crystal  space group  experimental value  functional  mean atomic volume [A^3/atom]
tetragonal calcium titanium trioxide perovskite  -  volume 11.76 Å³/atom (298 K, diffraction)  r2SCANh  11.1
Mo3Zn2Tl2O12  P2_13, #198  -  r2SCAN  16.3
BiPbPt5  I4/mmm, #139  -  LDA  17.4
RuNa2O3  C2/c, #15  volume 11.30 Å³/atom (diffraction)  r2SCAN  11.1
ZrBe2  P6/mmm  -  r2SCAN+rVV10  13.6
SnSe  Cmc21  SnSe (Fm-3m): volume 27.27 Å³/atom (diffraction)  HSE06+D3  25.2
ordered Ba0.5Sr0.5H2  P4/mmm, #123  -  r2SCAN  18.9
Hf2In2Ba5O11F2  I4/mmm, #139  -  r2SCAN  15.7
CrCoSr2O8  P-1, #2  -  r2SCAN  14.2
In2Ta3C2  R-3m, #166  -  r2SCAN  15.4
Ag3CsSe2  C2/m, #12  volume 26.02 Å³/atom (diffraction)  r2SCAN+rVV10  25.6
HfTe6  C2/m, #12  -  r2SCAN+D4  33.3
triclinic niobium trisulphide  -  -  r2SCAN+D4  19.4
WZr3N6  Ia-3, #206  -  r2SCAN  12.5
AlCd2Ti3  P4mm, #99  -  r2SCAN  17.9
ZrSiSb  P4/nmm, #129  -  r2SCAN  20.4